Simulation summary

Compound	Symmetry	System	Functional	Remark	Result	measured
Hf3ZrO8	P1	-	MACE-MPA-0 (machine-learned potential)	-	VRH shear modulus G 100.3 GPa; VRH Young's modulus 258.1 GPa; Voigt-Reuss-Hill Poisson ratio ν_VRH 0.287; polycrystalline P-wave velocity 6.054 km s⁻¹; shear sound speed (polycrystalline) 3.308 km s⁻¹; Debye temperature (elastic) 488.1 K	-
SnI4	P-43m, #215	-	DFT-LDA	-	VRH shear modulus G 5.57 GPa; VRH Young's modulus 14.19 GPa; C11 15.65 GPa; C12 7.88 GPa; C44 7.09 GPa; Voigt-Reuss-Hill Poisson ratio ν_VRH 0.274	-
Cu2ScGaO4	P-3m1	-	GGA-PBE	-	VRH shear modulus G 48.68 GPa; VRH Young's modulus 130.7 GPa; C11 198.5 GPa; C12 73.34 GPa; C13 93.35 GPa	-
Hg3S2Se	R3, #146	-	Stillinger-Weber (force field)	-	VRH shear modulus G 22.24 GPa; VRH Young's modulus 59.62 GPa; C11 93.76 GPa; C12 49.00 GPa; C13 44.29 GPa; C33 98.13 GPa	-
ZrHfMg4O8	C2/m, #12	-	MACE-MPA-0 (machine-learned potential)	-	VRH shear modulus G 71.00 GPa; VRH Young's modulus 182.6 GPa; Voigt-Reuss-Hill Poisson ratio ν_VRH 0.286; polycrystalline P-wave velocity 6.986 km s⁻¹; shear sound speed (polycrystalline) 3.828 km s⁻¹; Debye temperature (elastic) 553.2 K	-
Cd2AsI	R3m	-	PET-OMat-S+D3(BJ) (machine-learned potential)	-	VRH shear modulus G 6.59 GPa; VRH Young's modulus 18.22 GPa; C11 61.46 GPa; C12 34.69 GPa; C13 8.78 GPa; C33 29.97 GPa	-
CaHfPd7Hg3	Pm	-	MACE-MPA-0 (machine-learned potential)	-	VRH shear modulus G 26.02 GPa; VRH Young's modulus 68.76 GPa	-
H2CdTiO4	Pm, #6	-	MACE-MPA-0 (machine-learned potential)	-	VRH shear modulus G 48.09 GPa; VRH Young's modulus 123.2 GPa; Voigt-Reuss-Hill Poisson ratio ν_VRH 0.281; polycrystalline P-wave velocity 5.792 km s⁻¹; shear sound speed (polycrystalline) 3.198 km s⁻¹; Debye temperature (elastic) 492.6 K	-
ordered Sn0.5Ge0.5	P-3m1, #164	-	GFN1-xTB (tight binding)	-	VRH shear modulus G 12.88 GPa; VRH Young's modulus 35.83 GPa; C11 65.02 GPa; C12 52.52 GPa; C13 37.62 GPa; C33 111.6 GPa	-
PtFe4	I4/mmm, #139	-	PET-OMat-S (machine-learned potential)	-	VRH shear modulus G 59.91 GPa; VRH Young's modulus 160.7 GPa; C11 218.5 GPa; C12 128.4 GPa; C13 155.8 GPa; C33 203.2 GPa	-
AlScSi2O7	C2, #5	-	SevenNet-l3i5 (machine-learned potential)	-	VRH shear modulus G 72.66 GPa; VRH Young's modulus 190.3 GPa; Voigt-Reuss-Hill Poisson ratio ν_VRH 0.309; polycrystalline P-wave velocity 8.828 km s⁻¹; shear sound speed (polycrystalline) 4.637 km s⁻¹; Debye temperature (elastic) 700.1 K	-
ordered AlP0.2Sb0.8	R3m, #160	-	PET-OMat-S (machine-learned potential)	-	VRH shear modulus G 29.35 GPa; VRH Young's modulus 74.31 GPa; C11 95.62 GPa; C12 33.80 GPa; C13 27.27 GPa; C33 107.9 GPa	-
ScInO2	P6_3/mmc, #194	-	MACE-MPA-0 (machine-learned potential)	-	VRH shear modulus G 59.23 GPa; VRH Young's modulus 153.1 GPa; C11 219.3 GPa; C12 71.02 GPa; C13 45.68 GPa; C33 360.8 GPa	-
PdCoFe	Imm2, #44	-	PET-OMat-S (machine-learned potential)	-	VRH shear modulus G 106.9 GPa; VRH Young's modulus 238.7 GPa; Voigt-Reuss-Hill Poisson ratio ν_VRH 0.116; polycrystalline P-wave velocity 4.905 km s⁻¹; shear sound speed (polycrystalline) 3.234 km s⁻¹; Debye temperature (elastic) 460.7 K	-
Hf2PbBaO6	Pmm2, #25	-	SevenNet-l3i5 (machine-learned potential)	-	VRH shear modulus G 76.26 GPa; VRH Young's modulus 194.3 GPa; Voigt-Reuss-Hill Poisson ratio ν_VRH 0.274; polycrystalline P-wave velocity 5.221 km s⁻¹; shear sound speed (polycrystalline) 2.912 km s⁻¹; Debye temperature (elastic) 393.8 K	-
CdLaLiSb2	Pmmm, #47	-	PET-OMat-S (machine-learned potential)	-	VRH shear modulus G 23.16 GPa; VRH Young's modulus 58.18 GPa; Voigt-Reuss-Hill Poisson ratio ν_VRH 0.256; polycrystalline P-wave velocity 3.357 km s⁻¹; shear sound speed (polycrystalline) 1.923 km s⁻¹; Debye temperature (elastic) 213.1 K	-
WTiHfC	P-6m2, #187	-	MACE-MPA-0 (machine-learned potential)	-	VRH shear modulus G 57.90 GPa; VRH Young's modulus 156.9 GPa; C11 272.2 GPa; C12 183.8 GPa; C13 108.0 GPa; C33 287.7 GPa	-
Ta2HfTi2Si5	R3m, #160	-	PET-OMAD-S (machine-learned potential)	-	VRH shear modulus G 46.26 GPa; VRH Young's modulus 124.3 GPa; C11 199.8 GPa; C12 82.11 GPa; C13 120.5 GPa; C33 147.9 GPa	-
Cs2VPbCl6	Fm-3m	on the lattice of Cs2VPbBr6	PET-OMat-S (machine-learned potential)	-	VRH shear modulus G 6.92 GPa; VRH Young's modulus 17.49 GPa; C11 25.05 GPa; C12 5.97 GPa; C44 5.57 GPa	-
hexagonal WSi2	P6422	-	r²SCAN	-	VRH shear modulus G 165.4 GPa; VRH Young's modulus 402.8 GPa; C11 465.5 GPa; C12 82.20 GPa; C13 150.0 GPa; C33 446.9 GPa	WSi2 (I4/mmm): shear modulus = 204 GPa; WSi2 (tetragonal, I4/mmm): Young's modulus = 438 GPa
Bi2O2S	I4/mmm, #139	-	GGA-PBEsol	-	VRH shear modulus G 23.51 GPa; VRH Young's modulus 65.06 GPa; C11 173.0 GPa; C12 82.24 GPa; C13 47.71 GPa	-
GaNaTe2	I4/mcm, #140	-	GGA-PBEsol	-	VRH shear modulus G 10.41 GPa; VRH Young's modulus 27.53 GPa; C11 32.21 GPa; C12 27.29 GPa; C13 10.62 GPa; C33 74.72 GPa	-
SnTaRu2	Fm-3m, #225	lattice fixed to that of Ru2FeSn	MACE-MPA-0 (machine-learned potential)	-	VRH shear modulus G 48.61 GPa; VRH Young's modulus 137.6 GPa; C11 274.0 GPa; C12 271.1 GPa; C44 155.2 GPa; Voigt-Reuss-Hill Poisson ratio ν_VRH 0.416	-
Mn2CaSrO6	Fm-3m, #225	-	MACE-MPA-0 (machine-learned potential)	not the ground state	VRH shear modulus G 89.00 GPa; VRH Young's modulus 218.3 GPa; C11 246.8 GPa; C12 76.23 GPa; C44 91.56 GPa; Voigt-Reuss-Hill Poisson ratio ν_VRH 0.227	-